L21 FeRu2Si
functional: DFT (PBEsol)
volume: 12.6 Å³ per atom

AlCuTi (space group P3m1, #156)
functional: DFT (PBE)
volume: 15.0 Å³ per atom

GeO6Ti2 (space group C2, #5)
functional: DFT (PBEsol)
volume: 17.1 Å³ per atom

STeTi (space group P3m1, #156)
functional: PBE+D3(BJ)
volume: 21.8 Å³ per atom

As4GaIn3 (space group P3m1, #156)
functional: DFT (PBE)
volume: 28.2 Å³ per atom

O1-NiO2 (space group P-3m1)
functional: rev-vdW-DF2
volume: 9.8 Å³ per atom

Si5GeC6 (space group P31m)
functional: DFT (PBEsol)
volume: 11.1 Å³ per atom

Ba2O6TiZr (space group Pmm2, #25)
functional: DFT (PBE)
volume: 14.4 Å³ per atom

NbP (niobium monophosphide) (space group I41md, #109)
functional: DFT (PBEsol)
volume: 15.5 Å³ per atom

Pb4Sn2S4TeSe (space group Amm2)
functional: PET-OMat-S (machine-learned potential)
volume: 29.4 Å³ per atom

NiPt (space group C2/m, #12)
functional: DFT (PBE)
volume: 13.4 Å³ per atom

CO2Si2 (space group I-4m2, #119)
functional: revPBE+D3(BJ)
volume: 10.5 Å³ per atom

CdHgSSe (space group Pmm2, #25)
functional: DFT (PBE)
volume: 28.4 Å³ per atom

GaInN4O2P2 (space group P1, #1)
functional: DFT (PBEsol)
volume: 12.5 Å³ per atom

Si2N2O (space group Imm2)
functional: DFT (PBE)
volume: 12.3 Å³ per atom
expt.: Si2N2O (Cmc21): volume 11.82 Å³/atom (diffraction)

Al2Ga2NPSb2 (space group P2, #3)
functional: DFT (PBEsol)
volume: 21.0 Å³ per atom